Calculated properties

Compound  Space group  Case  Functional  Remark  Result  lab value
SbScSe₂Te  -  sheet  rSCAN  doubtful  E_vac − E_VBM 6.35 eV  -
AgBiLi₂  F4̄3m  -  r2SCAN  -  volumetric mass density 7.012 g/cm^3; mean NN distance 2.941 Å; a 6.792 Å; average distance from the Ag site to its 8 nearest neighbors 2.941 Å  a = 6.736 Å (diffraction)
2H-tungsten(IV) selenide  P6₃/mmc  -  HSE06@PBE  -  calculated bandgap 1.38 eV  band gap 1.3 eV (2H, time-resolved ARPES)
PdS₆TaV  -  sheet  PBEsol  doubtful: it includes the strain energy of another functional's geometry  ΔHf -0.67 eV/atom  -
wurtzite magnesium monoxide  P6₃mc  lattice fixed to that of ZnO  PBEsol  -  VRH shear modulus G 49.02 GPa; aggregate Young's modulus Y (VRH) 130.0 GPa; elastic tensor component C11 198.9 GPa; elastic tensor component C12 102.4 GPa; elastic tensor component C13 86.42 GPa  unstrained MgO (cubic, Fm-3m): Young's modulus 320 GPa; unstrained MgO (periclase, Fm-3m): shear modulus 130.8 GPa (298 K)
trigermanium tetranitride  I4̄3d  +1.5% (111) biaxial strain  PBEsol  -  mean atomic volume 11.5 Å³/atom  -
mohite (dicopper tin trisulfide)  -  -  PBE+D3(BJ)  doubtful: it includes the strain energy of another functional's geometry  ΔHf -0.40 eV/atom  formation enthalpy -263.8 kJ/mol (powder, measured enthalpy of 2CuS + SnS reaction)
CrNbTe₄  -  sheet  optB86b-vdW  -  net magnetization 0.41 μ_B/atom  -
GeO₈Si₃  P4̄m2  at 9 GPa  GLLB-SC  doubtful  harmonic mean of the directional hole effective masses 2.156 mₑ  -
In₃N₆Sc₂Y  Imm2  -  PET-OMAD-S (machine-learned potential)  -  VRH shear modulus G 107.5 GPa; aggregate Young's modulus Y (VRH) 268.1 GPa; frequency of the highest optical mode at Γ in the computed cell 592.8 cm-1; ΔE relative to the P4mm ordered structure (40% unlike pairs) 0.401 meV atom⁻¹; VRH Poisson's ratio 0.248; polycrystalline P-wave velocity 6.885 km/s  -
LiOSV  P3m1  -  PBEsol  -  average Fermi velocity 2.478 10⁵ m/s  -
HfSn3O8  P2  on the lattice of HfTi3O8  optB88-vdW  -  effective mass of electrons 0.32 mₑ  -